Simulation summary

We ran optB86b-vdW on rutile MgF2 [P42/mnm] and found that its isotropic shear modulus is 51.1 GPa, its isotropic modulus of elasticity E is 130 GPa, its ν_iso is 0.276, its C11 is 132 GPa, its C12 is 88.3 GPa and its C13 is 59.8 GPa. As measured, MgF2 (P42/mnm) has a shear modulus of 53.9 GPa, a Young's modulus of 138.5 GPa (tetragonal), a Poisson's ratio of 0.269, a C11 of 137 GPa (tetragonal, single crystal, 298 K), a C12 of 89.5 GPa (sellaite, single crystal) and a C13 of 64.17 GPa (single crystal, 300 K).
When Y2Fe14B [P42/mnm] is calculated with revPBE+D3, the net magnetic moment μ is 1.77 μB per atom. Experiment gives Y2Fe14B (P42/mnm) a saturation moment per atom of 1.74 μB (magnetisation measurement).
When CuSe3Br [Pmna] is calculated with RPBE (remark: it relaxed far from the starting structure), the volume per atom is 31.5 Å^3/atom. When it is measured, the volume is 24.80 Å³/atom (diffraction).
We ran HSE06+D3 on stibnite antimony sulfide [Pnma] and found that its calculated minimum direct band gap is 1.68 eV. Measurements on it find a smallest direct gap of 1.72 eV (single crystal, direct, optical absorption).
We ran HSE06+D3 on ScMn2 Laves phase and found that its spin contribution to the Mn magnetic moment is 4.06 μB.
When Ag2GeS3 [Cmc21] is calculated with SCAN, the calculated band gap Eg is 0.78 eV. As measured, it has a band gap of 1.98 eV (optical absorption edge).
We ran r2SCAN+D3 on BaGa2Ge2O8 [P2_1/c] and found that its volume per atom is 15.6 Å^3/atom. In experiments on BaGa2Ge2O8 (P21/c), the volume is 15.61 Å³/atom (diffraction).
When alpha-sodium antimony disulfide is calculated with DFT (PBE), the ΔEf is -0.69 eV atom⁻¹.
We ran revPBE+D3 on cesium-I (remark: from a calculation that gave no moduli) and found that its C11 is 2.2 GPa, its C12 is 1.8 GPa, its C13 is 1.8 GPa, its C33 is 2.2 GPa, its C44 is 1.5 GPa and its C66 is 1.5 GPa. Experiment gives it a C11 of 2.47 GPa (bcc, single crystal, 78 K), a C12 of 2.06 GPa (cubic, single crystal, 78 K) and a C44 of 1.48 GPa (bcc, single crystal, 78 K).
When Os2Si3 (osmium sesquisilicide) [Pbcn] is calculated with DFT (PBE), the lattice parameter a is 11.234 Å, the lattice constant b is 9.024 Å and the unit cell dimension c is 5.622 Å. As measured, it has a = 11.094, b = 8.927, c = 5.551 Å (diffraction, on the paper's own axes).
We ran optB88-vdW on CdO (cadmium oxide) [Fm-3m] (remark: the same as without the splitting, since it is a metal in optB88-vdW) and found that its NAC-corrected ω_max at Γ is 247 cm⁻¹. Measurements on it find a zone-centre LO phonon of 527 cm⁻¹ (cubic).
We ran RPA on LBO (lithium triborate) (single point on the r2SCAN geometry) and found that its cohesion energy is 6.02 eV atom⁻¹.